How well do first-principles methods describe K2UW2O10 (Pnma)?

### Volume
| source | value | notes |
|---|---|---|
| r2SCAN | 15.35 Å³/atom | calculated |
| experiment | 15.20 Å³/atom | diffraction |